First-principles data

orthorhombic ZnSnN$_{2}$ in Pna2$_{1}$, orthorhombic; revPBE+D3(BJ); mean atomic volume 13.7 A^3/atom
CO$_{2}$ in P6$_{4}$22, hexagonal; r2SCAN; mean atomic volume 8.1 A^3/atom [measured: CO2 (Pa-3): volume 14.82 Å³/atom (150 K, diffraction)]
YGe2SbTe5 in P3m1, P3m1 order with 40% unlike pairs; rVV10; mean atomic volume 32.1 A^3/atom
KCuO$_{2}$ in Cmcm, orthorhombic; PET-MAD-S 1.6+D3(BJ) (machine-learned potential); mean atomic volume 17.0 A^3/atom [measured: volume 17.39 Å³/atom (diffraction)]
ordered CuIn$_{0.5}$Ga$_{0.5}$Se$_{2}$ in I$\bar{4}$2m, tetragonal, +1.5% axial strain in the [001] direction; SevenNet-l3i5 (machine-learned potential); mean atomic volume 24.0 A^3/atom
Mo$_{3}$Ni$_{2}$Al$_{4}$ in C222, orthorhombic; PBEsol; mean atomic volume 14.0 A^3/atom
Zn₂AsBr in R3m; r²SCAN+D4+SOC; mean atomic volume 25.0 A^3/atom
Ta$_{2}$O$_{5}$ in I4/mmm, tetragonal; PBEsol; mean atomic volume 18.9 A^3/atom [measured: Ta2O5 (Pmmm): volume 12.73 Å³/atom (diffraction)]
Co$_{3}$Au$_{3}$PdZn in P4mm, tetragonal; MACE-MPA-0 (machine-learned potential); mean atomic volume 14.6 A^3/atom
HfNbTi$_{2}$O$_{8}$ in Pmmm, orthorhombic; MACE-MPA-0 (machine-learned potential); mean atomic volume 11.7 A^3/atom
ordered Ge$_{0.5}$Si$_{0.5}$O$_{2}$ in F$\bar{4}$3m, cubic; RPBE; mean atomic volume 19.9 A^3/atom
ordered HgS$_{0.25}$Se$_{0.75}$ in P3m1, trigonal; SCAN; mean atomic volume 28.3 A^3/atom
NiO in R$\bar{3}$m, rhombohedral; PET-OMat-S (machine-learned potential); mean atomic volume 9.4 A^3/atom [measured: NiO (Fm-3m): volume 9.12 Å³/atom (diffraction)]
Hg$_{6}$S$_{3}$SeTe$_{2}$ in P3m1, trigonal; Stillinger-Weber (force field); mean atomic volume 28.1 A^3/atom
hcp Ru; EAM (force field); mean atomic volume 13.6 A^3/atom [measured: volume 13.57 Å³/atom (diffraction)]
ordered InP$_{0.5}$As$_{0.5}$ in Pm, monoclinic, ordered Pm structure with 56% unlike-atom pairs; PBEsol; mean atomic volume 26.6 A^3/atom
kyanite (Al$_{2}$SiO$_{5}$), -3% axial strain in the [001] direction; PBEsol; mean atomic volume 9.1 A^3/atom [measured: unstrained Al2SiO5 (P-1): volume 9.17 Å³/atom (298 K, diffraction)]
TiSi in Cmmm, orthorhombic, +3% biaxial strain parallel to (100); r2SCAN; mean atomic volume 14.8 A^3/atom
ordered InP$_{0.625}$As$_{0.375}$ in Pm, monoclinic; PBE; mean atomic volume 27.6 A^3/atom
WO$_{2}$ in P2$_{1}$/c, monoclinic; LDA; mean atomic volume 9.7 A^3/atom [measured: volume 11.09 Å³/atom (diffraction)]
K$_{6}$NbAsSe$_{8}$ in R3, rhombohedral; PBE; mean atomic volume 33.5 A^3/atom
InAl$_{2}$BN$_{4}$ in P3m1, trigonal; PBE; mean atomic volume 10.7 A^3/atom
PbAl$_{2}$ZrO$_{6}$ in I$\bar{4}$2m, tetragonal; r2SCAN; mean atomic volume 10.3 A^3/atom
B2 ScAl in Pm-3m; r2SCAN; mean atomic volume 19.1 A^3/atom